[DFT-PBEsol] Ti3La4O12 [R-3, No. 148], (0001) in-plane biaxial strain of -1.5%: V/N = 11.9 A^3/atom; vs experimental value: unstrained Ti3La4O12 (R-3): volume 12.33 Å³/atom (diffraction)
[DFT-PBEsol] Ga2InN2Sb [Imm2, No. 44], (001) in-plane biaxial strain of +1%: V/N = 17.2 A^3/atom
[DFT (LDA)] LiNbO3 [C2/m], +0.8% uniaxial strain along [010]: V/N = 11.4 A^3/atom; vs experimental value: unstrained LiNbO3 (R3c): volume 10.62 Å³/atom (300 K, diffraction)
[DFT-PBE] ZrHfGe2Se8 [C222, No. 21], at 2 GPa: V/N = 26.0 A^3/atom
[rSCAN] Cd3Na2Te4 [P-43m, No. 215]: V/N = 34.6 A^3/atom
[MACE-MPA-0 (machine-learned potential)] Al3Li [I4/mmm, No. 139]: V/N = 16.3 A^3/atom
[SevenNet-0 (machine-learned potential)] rhombohedral BiFeO3 [R3c]: V/N = 12.9 A^3/atom; vs experimental value: volume 12.36 Å³/atom (296 K, diffraction)
[PET-MAD-S 1.6 (machine-learned potential)] PdK2C2 [P-3m1, No. 164]: V/N = 23.8 A^3/atom
[PET-OMat-S (machine-learned potential)] WNiCu2O6 [R3, No. 146]: V/N = 10.8 A^3/atom
[DFT-PBE] AlB2N3 [Cmc21, No. 36]: V/N = 7.3 A^3/atom
[PBE+U] BiMn5Ni2O12 [Cm]: V/N = 10.5 A^3/atom
[SevenNet-0 (machine-learned potential)] YRu2 [P63/mmc]: V/N = 18.0 A^3/atom